First-principles data

[r2SCAN+rVV10] MgGeO3 (Pnma, No. 62): V/N = 10.7 Å^3/atom [experimental value: MgGeO3 (C2/c): volume = 10.88 Å³/atom (293 K, diffraction)]
[r2SCAN+rVV10] Mg4VS5 (I4/m, No. 87): V/N = 17.2 Å^3/atom
[r2SCAN+rVV10] LaAg3Sb2S6 (R3, No. 146): V/N = 27.2 Å^3/atom
[HSE] Ga4Al2O9 (C2/m): V/N = 10.1 Å^3/atom
[GGA-PBEsol] SnTaS2 (R-3m, No. 166): V/N = 20.6 Å^3/atom [experimental value: SnTaS2 (P63/mmc): volume = 20.49 Å³/atom (diffraction)]
[r²SCAN] Sn13Ge4 (Fd-3m): V/N = 37.1 Å^3/atom
[r2SCAN+rVV10] TiSiTe4 (Cmc21, No. 36): V/N = 27.7 Å^3/atom
[r²SCAN] Li8Ca5MgSi4N12 (C2/m, No. 12): V/N = 10.9 Å^3/atom